Simulation summary

[r2SCAN] Al₂CoCrRh₂Ti₂ (P4̄m2): average net Bader charge per Ti atom = 1.39 e, average net Bader charge per Cr atom = -0.02 e, average net Bader charge per Co atom = -0.86 e, average net Bader charge per Rh atom = -2.47 e, average net Bader charge per Al atom = 1.52 e
[r2SCAN] In₈PdSc₂ (P4/mmm): Sc-3d N(E_F) per eV per Sc atom = 0.62, Pd-4d N(E_F) per eV per Pd atom = 0.17, In-5s N(E_F) per eV per In atom = 0.11, In-5p N(E_F) per eV per In atom = 0.22
[r²SCAN+rVV10] Y5AlTe4 (I4/m): real dielectric function ε_1(633 nm) = 3.2, imaginary part of the dielectric function at 633 nm = 8.6
[HSE06] alpha-NbO₂: calculated smallest direct band-gap energy E_g,dir = 1.64 eV, bandgap calculated with spin–orbit coupling (SOC) = 1.49 eV [measured: band gap 0.88 eV]
[r2SCAN] CuP₂ (P2₁/c): C46 = -14.0 GPa
[r2SCAN] ordered Ba₀.₅Sr₀.₅AmO₃ (P2₁/m): formation energy relative to the convex hull = 14 meV atom⁻¹, cohesion energy = 5.61 eV atom⁻¹, mass per unit volume = 8.29 g/cm³, formation energy E_f calculated with spin–orbit coupling (SOC) = -3.152 eV atom⁻¹
[r2SCAN] Zr2NiAl3 (R-3m): atomic volume = 16.6 Å^3/atom
[r2SCAN] Ca₈PdPt₂ (Cm): density of states at the Fermi energy = 0.43 per eV per atom
[r2SCAN] cubic BaO₃Sn: EFG tensor eigenvalue V_zz for Ba = 0.00 ×10²¹ V/m², EFG tensor eigenvalue V_zz for Sn = 0.00 ×10²¹ V/m², EFG tensor eigenvalue V_zz for O = 10.5 ×10²¹ V/m², (V_xx − V_yy)/V_zz at the O site = 0.00, O NQCC (absolute value) = 6.52 MHz, highest O NQR frequency = 1.96 MHz [measured: quadrupole coupling 6.1 MHz (for O, for ¹⁷O, by nuclear magnetic resonance)]
[r2SCAN] Pd₂Pt₃Ti (Cmmm): reflectivity at 450 nm = 66 %, reflectivity at 550 nm = 66 %, reflectivity at 633 nm = 65 %, reflectivity at 650 nm = 64 %
[r²SCAN+rVV10] C₁₂H₈O₃ (P1̄): atomic volume = 9.2 Å^3/atom [measured: volume 9.65 Å³/atom (120 K, diffraction)]
[r2SCAN] F₈KPbRb₂ (P2/m): formation energy from the elements = -2.44 eV atom⁻¹